L12 Ni3Co [Pm-3m] by MACE-MPA-0 (machine-learned potential) → energy of formation 0.0 eV/atom
Mo2NiRu [P4/mmm] by revTPSS → volume 14 Å³/atom
CdBi2HfO6 [R3] by SevenNet-0 (machine-learned potential) → volume 15 Å³/atom
Heusler GaIr2Mn by DFT-r2SCAN (remark: without LO-TO splitting) → top optical phonon 255 cm-1
LaScPt2Zn [I-4m2] by HSEsol → lowest optical phonon at the zone centre (negative if imaginary) 74.22 cm⁻¹
Ga4IrLa2Pd [Amm2] by DFT-r2SCAN (remark: without LO-TO splitting) → top optical phonon 214 cm-1
fluorite-type Al2Pt [Fm-3m] by DFT (LDA) → volume 17 Å³/atom; vs experimental value: volume = 17.20 Å³/atom (diffraction)
As4BeGe2Hg [I-42m] by PET-MAD-S 1.6 (machine-learned potential) → elastic constant C44 48.95 GPa, Poisson's ratio (Hill average) 0.262, longitudinal speed of sound in a polycrystal 4.386 km/s, transverse speed of sound in a polycrystal 2.491 km/s, elastic Debye temperature 292.1 K